DFT results

211 MAX phase AlNb<sub>2</sub>C, under 6 GPa | r2SCAN | calculated VBM–CBM gap 0.00 eV; vs observed: AlNb2C (P63/mmc) at ambient pressure: band gap = 0 eV (a metal, no gap)
Al<sub>3</sub>PAs<sub>2</sub> in P3m1, keeping the Ga<sub>3</sub>PAs<sub>2</sub> lattice | HSEsol | calculated VBM–CBM gap 1.96 eV
PtGe (platinum monogermanide) in F-43m, keeping the SnGe lattice | PBE | calculated VBM–CBM gap 0.00 eV; vs observed: unstrained PtGe (phase not stated): band gap = 0 eV (a metal, no gap)
ordered In<sub>0.5</sub>Ga<sub>0.5</sub>N in Cm, -1% [010] uniaxial strain | HSE06@PBE | calculated VBM–CBM gap 1.32 eV; vs observed: In0.5Ga0.5N (alloy, wurtzite, P63mc): band gap = 1.75 eV (film, 295 K, optical absorption)
zinc-blende GaP in F-43m, -2% biaxial strain in the (001) plane | GW (G0W0 from PBE) | calculated VBM–CBM gap 2.01 eV; vs observed: unstrained GaP (cubic, F-43m): band gap = 2.26 eV (300 K)
Ba3ZrTi2O9 in Pmm2, at 1.5 GPa | optB88-vdW | calculated VBM–CBM gap 2.17 eV
Pt2SeTe, sheet | PBE+SOC | calculated VBM–CBM gap 0.00 eV
Ge<sub>3</sub>Hf<sub>3</sub>N<sub>8</sub> in P-6, (0001) in-plane biaxial strain of -2% | PBE | calculated VBM–CBM gap 1.45 eV
PbSnO<sub>3</sub> (lead metastannate) in P4mm | r2SCAN | calculated VBM–CBM gap 2.00 eV; vs observed: PbSnO3 (Fd-3m): band gap = 2.8 eV (powder, UV-vis diffuse reflectance)
PdCo3 in Pm-3m | PBE | calculated VBM–CBM gap 0.00 eV
ordered In<sub>0.25</sub>Ga<sub>0.25</sub>Al<sub>0.5</sub>P in Pm, -1.5% [010] uniaxial strain | PBEsol | calculated VBM–CBM gap 1.40 eV
TiO2 in P42/mnm, on the lattice of GeO2 | GW (G0W0 from PBE) | calculated VBM–CBM gap 3.41 eV; vs observed: unstrained TiO2 (rutile, P42/mnm): band gap = 3.0 eV
TiAg<sub>3</sub> intermetallic in Pm-3m | TPSS | calculated VBM–CBM gap 0.00 eV
baddeleyite-type NbNO in P21/c, +3% uniaxial strain along [001], other dimensions held | PBE | calculated VBM–CBM gap 1.64 eV; vs observed: NbNO (P21/c): band gap = 2.1 eV (film)
InBiSeTe<sub>2</sub>, atomically thin sheet | HSE06@PBE | calculated VBM–CBM gap 1.28 eV
Ag (silver) in R-3m, under 8 GPa | r2SCAN | calculated VBM–CBM gap 0.00 eV; vs observed: Ag (Fm-3m) at ambient pressure: band gap = 0 eV (a metal, no gap)